Compound  Symmetry  Case  experiment  Method  Remark  Result
AgAu5  P4/mmm, No. 123  Pt_Ag center, 1 out of 4  -  optPBE-vdW  -  density of states within about 0.4 eV of the Fermi level 0.302 states/eV per atom
As4Ga4In3P3  Cm, No. 8  Si_P center (site 2 of 3), 1 out of 9  -  r2SCAN meta-GGA  doubtful  substitution energy 1.9 eV
(110) TaTi surface  P4/mmm, No. 123  8.2-Å-thick slab  -  r2SCAN meta-GGA  -  density of states within about 0.2 eV of the Fermi level 1.131 states/eV per atom
(010) Bi3Ca2 surface  C2/m, No. 12  9.0-Å-thick slab  -  DFT-LDA  -  density of states within about 0.2 eV of the Fermi level 0.509 states/eV per atom
orthorhombic CuO2Sr  -  W_Cu center, 1 out of 8  -  r2SCAN+SOC  doubtful: it includes the strain energy of another functional's geometry  substitution energy -0.9 eV
CrB2 (chromium diboride)  P6_3/mmc, No. 194  v_B[0] center (site 2 of 3), 48-site supercell  -  r2SCAN meta-GGA  -  density of states within about 0.4 eV of the Fermi level 0.393 states/eV per atom
tausonite (strontium titanate)  -  -  band gap 3.3 eV (perovskite)  HSE06 hybrid DFT  -  calculated widest gap near the Fermi level 3.309 eV; calculated gap between filled and empty levels 3.309 eV
Al8N4P2SbAs  Pm  -  -  r2SCAN meta-GGA  -  volume 15 Å³ per atom
HfRhRuZr  F-43m, No. 216  -  -  HLE17  -  density of states within about 0.2 eV of the Fermi level 0.785 states/eV per atom
MnO4U  Imma, No. 74  v_U[0] center, 24-atom simulation cell, with respect to the elemental phases  -  r2SCAN meta-GGA  -  formation energy 12.9 eV
SrAs2S6  P-31m  -  -  DFT (PBEsol)  -  volume 23 Å³ per atom
Ag2PtY  I4/mmm, No. 139  -  -  HSE06 hybrid DFT  -  calculated band gap 0.0 eV
MnRhP  Pnma  (010) surface, 3.6 Å film  -  r2SCAN meta-GGA  -  magnetic moment 1.4 μB per atom
CrCuAl2  P4/mmm  neutral Al-on-Cr antisite, 32-atom cell  -  r2SCAN meta-GGA  -  density of states within about 0.4 eV of the Fermi level 0.425 states/eV per atom; spin polarisation near the Fermi level 8.55 %; net spin moment of the cell 18.75 μB; largest spin moment on one atom 2.813 μB
Ba2NiPt  R3m, No. 160  -  -  MACE-MPA-0 (machine-learned potential)  -  shear modulus (Hill average) 7.81 GPa; Young's modulus (Hill average) 20.30 GPa; elastic constant C11 44.19 GPa; elastic constant C12 18.78 GPa; elastic constant C13 3.86 GPa; elastic constant C33 23.94 GPa
AuW  Pm-3m, No. 221  -  -  TPSS  -  calculated band gap 0.0 eV
AsP  P2_1/m, No. 11  2D sheet, 4-layer  -  r2SCAN+D3(BJ)  -  mean distance to the nearest neighbour 2.320 Å; height between the outermost atoms 15.35 Å; mean spacing of the layers 4.635 Å
Br5Sn2Tl  Fmmm, No. 69  In_Sn center, 1 out of 8  -  HSE06+SOC  -  calculated widest gap near the Fermi level 1.345 eV; calculated gap between filled and empty levels 1.025 eV; net spin moment of the cell 0.995 μB; largest spin moment on one atom 0.402 μB; largest orbital moment on one atom, in size 0.005 μB
(010) BeCd2MgTe4 surface  Cm, No. 8  11.0-Å-thick slab  -  BLYP  doubtful: it includes the strain energy of another functional's geometry  surface energy 0.1 J/m²
(110) GaPdY2 surface  Fm-3m, No. 225  9.9-Å-thick slab  -  DFT (PBEsol)  -  surface energy 1.0 J/m²
(001) La2Pd2Pt surface  Immm, No. 71  12.1-Å-thick slab  -  r2SCAN meta-GGA  -  surface energy 1.4 J/m²
AlCu8InLa2  Immm, No. 71  -  -  WC  doubtful: it includes the strain energy of another functional's geometry  energy of mixing from LaCu4In and LaCu4Al in the Cmmm structure 4.756 meV/atom
(100) Au2Cu3Pt2 surface  P-1, No. 2  8.1-Å-thick slab  -  HSE06 hybrid DFT  -  calculated band gap 0.0 eV
BrI2KSr  Cmcm, No. 63  -  -  GW (G0W0@r2SCAN)  -  calculated widest gap near the Fermi level 5.962 eV; calculated gap between filled and empty levels 5.962 eV